SnBiSbSe₄ [R3m], freestanding sheet, 1-layer / LDA (VWN) / computed direct band gap: 0.866 eV
2H-PbI₂ [P3̄m1], freestanding sheet, 4L / DFT (LDA) / computed direct band gap: 2.097 eV [lab value: bulk PbI2 (P-3m1): band gap = 2.55 eV (a direct gap, at about 4 K, from the exciton series)]
ZrGeO4 [Cmmm], (010) surface, 6.8 Å film / HSE06@PBE / computed direct band gap: 3.568 eV
ZnS [R3m], (11-20) surface, 5.8 Å film / PBEsol+D3(BJ) / computed direct band gap: 2.972 eV [lab value: bulk ZnS (β, F-43m): band gap = 3.6 eV (0 K)]
(112̄0) MgZn₂O₃ surface [P3m1], 9.7 Å slab / HSE06@PBE / computed direct band gap: 3.382 eV [lab value: MgZn2O3 (alloy, P63mc): band gap = 3.99 eV (film, optical transmission)]
Ca2PbO4 [Pbam] / HSE06@PBE / computed direct band gap: 2.997 eV
MgSc2GeO6 [P21/c], (010) surface, 8.0 Å film / hybrid DFT (HSE06) / computed direct band gap: 4.529 eV
zinc-blende SnC / DFT (LDA) / computed direct band gap: 0.862 eV
(112̄0) In₃As₂Sb surface [P3m1], 6.6 Å slab / HSE03 / computed direct band gap: 0.974 eV
Re₃S₄Cl [P1̄] / HSE06@PBE / computed direct band gap: 1.994 eV
(100) InAl₂P₃ surface [Imm2], 5.9 Å slab / HSE06@PBE / computed direct band gap: 1.488 eV
CdS, (112̄0)-oriented film, ≈8-Å-thick layer / DFT-PBE / computed direct band gap: 1.986 eV
(112̄0) wurtzite CdTe surface, 13.8 Å slab / HSE06@PBE / computed direct band gap: 2.074 eV [lab value: CdTe (P63mc): band gap = 1.47 eV (film, UV-Vis absorption)]
InGaPAs [R3m] / DFT (LDA) / computed direct band gap: 0.285 eV
CdI2-type H₂ZnO₂, freestanding sheet, 4L / r2SCAN+D3(BJ) / computed direct band gap: 3.043 eV
B₂NP, (112̄0)-oriented film, thickness ≈ 7 Å, indices referred to the ordered cell / HSE06@PBE / computed direct band gap: 1.749 eV